lanthanum niobate (space group P21/c, No. 14)
functional: HSE06 hybrid DFT
calculated bandgap: 3.5 eV
expt.: LaNbO4 (C2/c): optical gap 4.35 eV (from a fit that allows for excitons, at an unstated temperature, by diffuse reflectance, on a powder)

C4Ti3W (space group I4/mmm, No. 139)
functional: r2SCAN meta-GGA
volume: 10 Å^3/atom

Ta4NiCo (space group I422), +1.5% uniaxial strain along [001], other dimensions held
functional: HSE06 hybrid DFT
calculated bandgap: 0.0 eV

AlGaSeTe3Zn (space group P1, No. 1)
functional: HSE12
isotropic aggregate VS: 2.109 km s⁻¹
θD^el: 225.9 K

Sc4Te7Se (space group Cm)
functional: PET-OMat-S (machine-learned potential)
enthalpy of formation: -1.0 eV/atom

GaAlB3N5 (space group R3m)
functional: GGA-PBEsol
electron band mass: 0.44 m0

HgNa2SiTe4 (space group I-42m, No. 121)
functional: GGA-PBEsol
remark: doubtful
one-third of the trace of the high-frequency dielectric tensor: 7.600
orientationally averaged refractive index in the long-wavelength limit: 2.757

Cl4GaINa4 (space group C2/m, No. 12)
functional: GGA-PBEsol
Hill-averaged shear modulus GH: 11.55 GPa
isotropic Young's modulus in the Voigt–Reuss–Hill (VRH) scheme: 29.67 GPa
maximum zone-centre vibrational frequency of the computational cell: 194.4 cm^-1
ΔH_mix relative to Na4GaI5 (C2/m) and Na4GaCl5 (C2/m): 24.94 meV per atom
ν (Hill average): 0.285
polycrystalline longitudinal sound velocity: 3.666 km s⁻¹

ordered Ag2Te0.5Se0.5 (space group P21, No. 4)
functional: GGA-PBEsol
isotropic aggregate VS: 1.332 km s⁻¹
θD^el: 163.7 K

Pb3CdSe2Te2 (space group R3m)
functional: HSE06 hybrid DFT
softest optical mode frequency at q = 0 (negative if unstable): 27.83 cm^-1

BaFLaS2 (space group P4/nmm, No. 129), (100) plane strained biaxially by +1%, remaining dimensions unchanged
functional: r2SCAN meta-GGA
remark: without LO-TO splitting
highest optical phonon frequency at Γ: 364 cm^-1

AsLa6P3Se2 (space group C2, No. 5)
functional: PET-OMat-S (machine-learned potential)
volume: 28 Å^3/atom

Cs3NaAu2AsP (space group Pm)
functional: r2SCAN meta-GGA
enthalpy of formation: -0.5 eV/atom

Ba3Sc2ZrO9 (space group P-3m1)
functional: rMS-RPBEl
density of states within about 0.4 eV of the Fermi energy: 0.797 states/eV per atom

CaGa3Zn2 (space group P6/mmm, No. 191)
functional: HSE06 hybrid DFT
calculated bandgap: 0.0 eV

Au2Pd3Zr (space group Cmmm, No. 65), under biaxial strain of -1% in the (001) plane
functional: MACE-MPA-0 (machine-learned potential)
strain energy per atom: 1.974 meV per atom
mean in-plane stress σ∥ (positive = tensile): -1.913 GPa

NbNi2TiZn2 (space group P-3m1, No. 164)
functional: PET-OMat-S (machine-learned potential)
bulk modulus B0: 149 GPa

HgK2S2Se2Si (space group C2, No. 5)
functional: GGA-PBEsol
isotropic aggregate VS: 1.811 km s⁻¹
θD^el: 205.2 K

Cu2MgSSeSiTe2 (space group Cm, No. 8)
functional: GGA-PBEsol
remark: doubtful
static εr: 12

BaGeO3 (space group P212121)
functional: GGA-PBEsol
static εr: 12

ordered Cs0.5K0.5F (space group R-3m, No. 166)
functional: PBEsol+D3(BJ)
volume: 21 Å^3/atom

F6PbTi (space group Fm-3m, No. 225)
functional: GGA-PBEsol
one-third of the trace of the high-frequency dielectric tensor: 2.521
orientationally averaged refractive index in the long-wavelength limit: 1.588
Δn (ne − no): 0.000

CS14 (space group R-3m, No. 166), at 4.5 GPa
functional: vdW-DF-cx
calculated bandgap: 1.8 eV

CdZn4SeTe4 (space group Imm2)
functional: MACE-MPA-0 (machine-learned potential)
bulk modulus B0: 45 GPa